First-principles data

At the hybrid DFT (HSE06) level, the (11-20) trigonal RhCo₃Ni₂ surface in No. 156 (5.1 Å film) (remark: doubtful: the run may have ended in a false, metastable or unconverged electronic or spin state) shows a work function Φ of 4.28 eV.

At the vdW-DF3-opt2 level, a Ru_Cd center in CdSiP₂ chalcopyrite (1 in 8) shows a ΔE_sub of 1.26 eV.

At the SevenNet-l3i5 (machine-learned potential) level, an O_S center (next to 6 Sr) in tetragonal Sr₄PbS₅ in No. 139 (1 in 25) shows a ΔE_sub of -0.28 eV.

At the r2SCAN+rVV10 level, triclinic Cu₁₀In₅B₅As₂S₁₈ in No. 1 (middle pair) shows a pair association energy (negative favors association) of -0.261 eV.

According to DFT-LDA, the (100) surface of CuIn2AsSe2 in I-4m2 (4.2 Å film) has a conduction band minimum below the vacuum level of 4.56 eV.

At the DFT (PBEsol) level, a (100)-oriented slab of ZrNb₂C₂ (about 10 Å thick (on the ordered crystal's own axes)) shows an a-axis lattice constant of 4.348 Å, a unit cell dimension b of 9.872 Å, an average nearest-neighbor distance of 2.142 Å and a thickness between the outermost atoms of 7.906 Å.

According to DFT (PBEsol), monoclinic Sr₂SnO₂S₂ in No. 12 has a formation energy of -1.99 eV per atom.

According to DFT (r2SCAN), a Fe_Zn center in ilmenite ZnSnO₃ (1 in 8) has an a-axis lattice constant of 5.308 Å, a lattice parameter c of 14.05 Å, a ⟨d_NN⟩ (dopant site, 6-fold coordination) of 2.156 Å and a ΔV/V (per-atom volumes) of 0.274 %.

At the hybrid DFT (HSE06) level, trigonal ordered Sr₀.₇₅Ca₀.₂₅Al₂ in No. 156 shows a DOS within ~0.4 eV of E_F of 0.409 states/eV per atom.

At the DFT-LDA level, monoclinic Ag₂CO₃ shows a calculated maximum gap around the Fermi energy of 0.442 eV and a calculated E_LUMO − E_HOMO of 0.442 eV. Measurements on it find a band gap of 2.36 eV (monoclinic, powder, UV-vis diffuse reflectance).

According to r2SCAN+rVV10, monoclinic Sn₅S₆ in No. 12 (remark: doubtful: the gap is so narrow that the bands may be inverted) has a directionally averaged hole effective mass (harmonic mean) of 0.356 mₑ.

According to SCAN+rVV10, a Cr_Ir center in hexagonal MoIr₃ in No. 194 (1 in 18) (remark: doubtful: it includes the strain energy of another functional's geometry) has a ΔE_sub of 0.12 eV.